cubic HfSiO4 (hafnium silicate) (space group F-43m), -2.4% uniaxial strain along [111] / HSE06@PBE / computed smallest direct gap 6.385 eV
tetragonal YTaO4 (yttrium tantalate) (space group P-4m2), at 4.5 GPa / HSE06@PBE / computed smallest direct gap 4.804 eV; vs measured: YTaO4 (C2/c) at ambient pressure: optical gap 5.0 eV (single crystal, absorption edge from Tauc plots of polarized transmittance)
monoclinic Ga4P3As (space group Cm), +3% uniaxial strain along [010], other dimensions held / revPBE+D3(BJ) / computed smallest direct gap 1.043 eV
LiSrAlF6 (space group P312), on the lattice of LiCaAlF6 / r²SCAN+D3(BJ) / computed smallest direct gap 8.928 eV; vs measured: unstrained LiSrAlF6 (P-31c): optical gap 10.4 eV (optical absorption edge)
V2MoO8, freestanding sheet, +1% uniaxial strain along a shortest lattice vector, other dimensions held / PBE / computed smallest direct gap 1.732 eV
trigonal SnGeS4 (space group P-3m1), +2.25% shear strain between [11-20] and [0001] / HSE06@PBE / computed smallest direct gap 1.776 eV
CuPt-ordered Ga2PAs (space group R3m), -1.5% biaxial strain in the (11-20) plane / HSE06@PBE / computed smallest direct gap 1.772 eV; vs measured: GaP0.5As0.5 (alloy, F-43m): smallest direct gap 2.04 eV (polycrystal, 1e+17 carriers per cm³, 300 K, electroreflectance)
cubic CsCaH3 (cesium calcium hydride) (space group Pm-3m), +1% biaxial strain in the (111) plane / GW (G₀W₀@PBE) / computed smallest direct gap 5.351 eV
ZnTe (space group F-43m) / PBE0 / computed smallest direct gap 2.495 eV; vs measured: band gap 2.39 eV (2 K)
monoclinic Sn2HfGeN4 (space group Cm) / PBE / computed smallest direct gap 1.734 eV
GeBi2Te4, freestanding sheet, +0.8% uniaxial strain in its plane, at right angles to a shortest lattice vector / HSE06@PBE / computed smallest direct gap 1.484 eV
trigonal HgCd3S2Se2 (space group P3m1) / r2SCAN / computed smallest direct gap 0.630 eV